Simulation summary

According to G0W0 from r²SCAN, wolframite InTaO4 [P2/c] (on the r2SCAN structure) has a calculated VBM–CBM gap of 5.7 eV.
At the rev-vdW-DF2 level, B1 CaS shows an atomic volume of 23 A^3/atom. Measurements on CaS (Fm-3m) find a volume of 23.03 Å³/atom (diffraction).
At the DFT-PBEsol level, CsCl-type CsBr [Pm-3m] shows a formation energy of -1.8 eV/atom. Measurements on CsBr (Pm-3m) find a formation enthalpy of -395 kJ/mol (298 K).
According to optB86b-vdW, SiP2O7 [Pa-3] has an atomic volume of 11 A^3/atom. Measurements on SiP2O7 (P21/c) find a volume of 10.88 Å³/atom (diffraction).
According to BEEF-vdW, BaMn2P2 [I4/mmm] has a formation energy of -0.9 eV/atom.
At the HSE06+D3 level, Eu3In2P4 [Pnnm] shows a magnetic moment per atom of 2.3 μ_B/atom.
According to r²SCANh, L12 CoPt3 has a formation energy of -0.2 eV/atom.
At the CAM-B3LYP level, Na2ZnGe2Se6 [I4/mcm] (cell and ions relaxed in r2SCAN+rVV10) shows a calculated direct gap Eg^dir of 5.10 eV.
At the MS2 level, hexagonal perovskite Ba5Ta4O15 shows a calculated direct gap Eg^dir of 3.38 eV.
According to optB88-vdW, rutile FeF2 [P42/mnm] has a compression modulus of 103 GPa. Measurements on it find a bulk modulus of 99.6 GPa (rutile, isothermal, ultrasonic).
At the DFT (LDA) level, NdScO3 [Pnma] (remark: of the electrons alone, at long wavelengths) shows a RI of 2.23 and a Δn of 0.0600. In the lab, NdScO3 (Pnma) shows a refractive index of 2.15 (film, ellipsometry at 400 nm).
According to r²SCAN0, MoI2 [Cmce] has a magnetic moment per atom of 0.0 μ_B/atom.
At the DFT-HSE06 level, Na2Ti6O13 [C2/m] (at the r2SCAN geometry) shows a calculated direct gap Eg^dir of 4.65 eV. As measured, it has a band gap of 3.5 eV (powder).
According to DFT-r2SCAN, Y5Sn3 [P63/mcm] has an atomic volume of 29 A^3/atom. In the lab, it shows a volume of 28.03 Å³/atom (diffraction).
According to BEEF-vdW, YbAgGe [P-62m] has an aggregate shear modulus of 27.0 GPa, a polycrystalline Young's modulus E of 70.4 GPa, an orientation-averaged Poisson's ratio of 0.302, a C11 of 86.8 GPa, a C12 of 36.0 GPa and a C13 of 52.4 GPa. Measurements on it find a C11 of 61.8 GPa (ZrNiAl type, single crystal, 4.2 K, ultrasonic phase comparison).
According to DD-r²SCANH with spin-orbit coupling, orthorhombic Cd2SnO4 (at the r2SCAN geometry) has a calculated VBM–CBM gap of 2.8 eV.
At the vdW-DF3-opt2 level, fluorite-type CoSi2 [Fm-3m] shows a formation energy of -0.5 eV/atom. When CoSi2 (Fm-3m) is measured, the formation enthalpy is -24.6 kcal/mol, or -0.356 eV/atom (298 K).
According to optB88-vdW, GdB6 [Pm-3m] has an aggregate shear modulus of 98.4 GPa, a polycrystalline Young's modulus E of 247 GPa, an orientation-averaged Poisson's ratio of 0.256, a C11 of 461 GPa, a C12 of 23.2 GPa and a C13 of 23.2 GPa. In the lab, it shows a Young's modulus of 209 GPa (polycrystal, 96.7% dense), a C11 of 467 GPa (single crystal, 200 K, ultrasonic) and a C12 of 51 GPa (single crystal, 200 K, ultrasonic).
At the revPBE+D3 level, LiIn [Fd-3m] shows a longitudinal sound velocity of 3.40 km s⁻¹, a shear sound velocity of 1.67 km s⁻¹ and a Debye characteristic temperature of 189 K.
At the rev-vdW-DF2 level, InAlP2 [I-42d] shows a formation energy of -0.4 eV/atom.
At the DFT-r2SCAN level, Ce6Si4S17 [P-1] shows a magnetic moment per atom of 0.1 μ_B/atom.
At the B3LYP level, tetragonal CsAuCl3 perovskite [I4/mmm] shows a unit-cell edge length a of 7.851 Å and a c lattice constant of 11.489 Å. Experimentally, it has a = 7.49, c = 10.87 Å (tetragonal perovskite superlattice).
At the HSEsol level, GdSi [Pnma] shows a unit-cell edge length a of 7.918 Å, a unit cell dimension b of 3.842 Å and a c lattice constant of 5.719 Å. When GdSi (Pnma) is measured, a = 7.973, b = 3.858, c = 5.753 Å (diffraction, on the paper's own axes).
According to r²SCANh, wurtz-stannite AgCd2GaS4 has an atomic volume of 23 A^3/atom. Experiment gives it a volume of 23.30 Å³/atom (293 K, diffraction).